When TaTi$_{3}$S$_{4}$Se$_{4}$ (P3m1) is calculated with rVV10, the average DOS within approximately ±0.4 eV of the Fermi level is 0.603 states/eV per atom, the G$_{H}$ is 15.92 GPa, the VRH Young's modulus is 42.82 GPa, the c$_{11}$ is 137.3 GPa, the c$_{12}$ is 48.27 GPa and the c$_{13}$ is 16.67 GPa.
We ran HSE12s on SrMgCu$_{2}$Ag$_{2}$ (P$\bar{3}$m1) and found that its calculated band gap E$_{g}$ is 0.00 eV.
When Sn2Ge3Si3 (Cm) is calculated with r²SCAN+rVV10, the volume is 24.2 Å³/atom.
We ran PET-OMat-S (machine-learned potential) on HgZn$_{5}$S$_{3}$Se$_{3}$ (P3m1) and found that its volume is 23.0 Å³/atom.
We ran PET-OMat-S (machine-learned potential) on In$_{4}$AlAs$_{3}$Sb$_{2}$ (Imm2) and found that its bulk modulus B$_{0}$ is 46 GPa.
When KScO$_{2}$ (R3m) is calculated with PET-OMat-S (machine-learned potential), the volume is 14.1 Å³/atom.
We ran DFT (LDA) on L12 TaIr3 (Pm-3m) and found that its average DOS within approximately ±0.2 eV of the Fermi level is 0.359 states/eV per atom and its Fermi velocity averaged over the Fermi surface is 6.269 10⁵ m/s.
We ran HSE06+D3 on InSiTe$_{3}$ (P$\bar{3}$1m) (uniaxial strain ∥ [1$\bar{1}$00]: -2.4%) and found that its min. optical phonon freq. at Γ (imag. as negative) is 34.42 cm-1.
We ran mBEEF on Ni$_{2}$Al$_{3}$ (I4/mmm) and found that its volume is 12.4 Å³/atom.
We ran DFT (r2SCAN) on In2Al3As3P2 (Imm2) and found that its longest P–X distance (X = first-shell neighbor) is 2.539 Å.
When orthorhombic tridymite (SiO$_{2}$) (C222$_{1}$) (uniaxial strain ∥ [001]: -1%) is calculated with PBEsol0, the calculated band gap E$_{g}$ is 8.19 eV. As measured, unstrained SiO2 (phase not stated) has a band gap of 9.0 eV (indirect).
We ran DFT (LDA) on CdGa2Se4 (P-42m) (remark: without LO-TO splitting) and found that its highest phonon wavenumber at q = 0 (without LO–TO splitting) is 271 cm-1. When CdGa2Se4 (I-4) is measured, the highest zone-centre phonon is 257 cm⁻¹ (single crystal, room-temperature Raman).
We ran hybrid DFT (HSE06) on NaInTiF$_{6}$ (P312) and found that its heat of formation is -3.08 eV per atom.
We ran DFT-PBEsol on ZrV$_{2}$C$_{2}$ (R$\bar{3}$m) and found that its average DOS within approximately ±0.2 eV of the Fermi level is 0.434 states/eV per atom.
We ran r²SCAN+D3(BJ) on SiCl$_{4}$ (I$\bar{4}$2m) and found that its min. optical phonon freq. at Γ (imag. as negative) is 58.09 cm-1.
We ran DFT-PBEsol on Fe$_{3}$MoAl$_{2}$ (P3m1) and found that its bulk modulus B$_{0}$ is 180 GPa.